DFT results

| compound | space group | case | functional | remark | result | expt. |
|---|---|---|---|---|---|---|
| NiPdSi$_{4}$ (11-20) surface | No. 166 | 7.9 Å film | GGA-PBE | - | average DOS within approximately ±0.2 eV of the Fermi level 0.277 states/eV per atom | - |
| ordered AlP$_{0.5}$As$_{0.5}$ (11-20) surface | No. 156 | 9.9 Å film | r2SCAN meta-GGA | doubtful: it includes the strain energy of another functional's geometry | surface energy γ 0.85 J/m2 | - |
| rhombohedral MoS$_{2}$ | - | atomically thin sheet, 2 layers | HSE06@PBE | doubtful | E$_{vac}$ − E$_{CBM}$ 3.85 eV | MoS2 (P63/mmc): electron affinity 4 eV |
| ordered MoSe$_{0.5}$Te$_{1.5}$ | No. 31 | atomically thin sheet, 1 layer | rev-vdW-DF2 | doubtful | VBM depth below vacuum 4.99 eV | - |
| ordered Cs$_{2}$Hf$_{0.5}$Zr$_{0.5}$I$_{0.5}$Br$_{5.5}$ | No. 8 | - | GGA-PBE | doubtful: it includes the strain energy of another functional's geometry | ΔE$_{f}$ -2.04 eV per atom | - |
| Cd$_{2}$Te$_{3}$Zn (11-20) surface | No. 156 | 9.0 Å film | GGA-PBEsol | - | E$_{vac}$ − E$_{CBM}$ 3.72 eV | - |
| zinc-blende ZnS | F-43m | - | GGA-PBE | - | V/N 20.2 A^3/atom | volume 19.78 Å³/atom (diffraction) |
| Mo2N | R-3m | (10-11) surface, 12.2 Å film | PET-OMat-S (machine-learned potential) | - | surface energy γ 2.10 J/m2 | - |
| NiRu (110) surface | No. 123 | 9.0 Å film | r2SCAN+rVV10 | - | average DOS within approximately ±0.2 eV of the Fermi level 1.427 states/eV per atom | - |
| Pb₃SSeTe | I4mm, #107 | (100) facet, 8.7 Å film | GGA-PBEsol | - | nearest-neighbor distance averaged over all atoms 2.872 Å; distance between the top and bottom atomic planes of the slab 7.529 Å; shortest nearest-neighbor distance 2.771 Å | - |
| Al4PAs2Sb | Cm | (010) surface, 10.2 Å film | HSE06 hybrid DFT | - | theoretical E$_{gap}$ 1.28 eV | - |
| NiAs-type NiSe | - | - | r2SCAN meta-GGA | - | average DOS within approximately ±0.2 eV of the Fermi level 0.613 states/eV per atom; ⟨v$_{F}$⟩ 4.333 10⁵ m/s | - |
| rutile CrO$_{2}$ | - | Ga$_\text{Cr}$, 1 in 8 | HSE06 hybrid DFT | - | total spin magnetic moment of the cell 13 Bohr magnetons; largest local spin magnetic moment μ$_{spin}$ 2.344 Bohr magnetons | - |
| Ti2SiGe3 | C2 | (100) surface, 8.7 Å film | GGA-PBE | - | work function Φ 4.21 eV | - |
| Pd2Pt4Ge3 | Amm2 | (010) surface, 11.6 Å film | AM05 | doubtful: it includes the strain energy of another functional's geometry | surface energy γ 1.67 J/m2 | - |
| AgO$_{3}$Ta | No. 167 | - | GGA-PBEsol | doubtful: it includes the strain energy of another functional's geometry | ΔE$_{f}$ -2.02 eV per atom | - |
| 2H-AlP (11-20) surface | - | 5.8 Å film | GGA-PBEsol | - | nearest-neighbor distance averaged over all atoms 2.332 Å; distance between the top and bottom atomic planes of the slab 4.215 Å; shortest nearest-neighbor distance 2.306 Å | - |
| rock-salt SnTe | Fm-3m | - | HSEsol | - | theoretical smallest direct gap 0.218 eV | band gap 0.3 eV (NaCl type) |
| ordered Ga$_{0.5}$Al$_{0.5}$N (110) surface | No. 123 | 8.3 Å film | HSE06@PBE | - | theoretical smallest direct gap 2.825 eV | - |
| CdNiS$_{2}$ | No. 156 | - | DFT-LDA | doubtful: it includes the strain energy of another functional's geometry | ΔE$_{f}$ -0.35 eV per atom | - |
| AsGa$_{3}$Sb$_{2}$ (11-20) surface | No. 156 | 6.3 Å film | GGA-PBE | doubtful: so small a gap may close between the k-points | theoretical E$_{gap}$ 0.07 eV | - |
| rutile (O$_{2}$Ti) | - | (100) surface plane, 11.5 Å film | r2SCAN meta-GGA | - | VBM depth below vacuum 8.02 eV | O2Ti (P42/mnm): ionisation energy 8.2 eV ((110) face) |
| B$_{4}$W | No. 71 | Ta$_\text{W}$, under +1.5% of biaxial strain in the (001) plane, 1 in 6 | GGA-PBEsol | - | length of lattice vector a 3.002 Å; unit-cell edge length b 5.026 Å; cell length c 5.777 Å; mean dopant–neighbour distance over the 12 closest atoms 2.309 Å; volume change per atom 0.402 % | - |
| GeSi$_{6}$ | No. 8 | V$_\text{Si}^{0}$ (site 1 of 12), 42-atom cell, Si-rich | GGA-PBEsol | doubtful: it relaxed to a cell whose proportions differ from the given one's by over 8% | E$_{form}$ 2.60 eV | - |